boron nitride (BN) (P-6m2) was studied in PBE0, where its calculated band gap equals 6.38 eV. Experimentally, it has an optical gap of 6.04 eV (deep-UV cryogenic micro-photoluminescence of the exciton).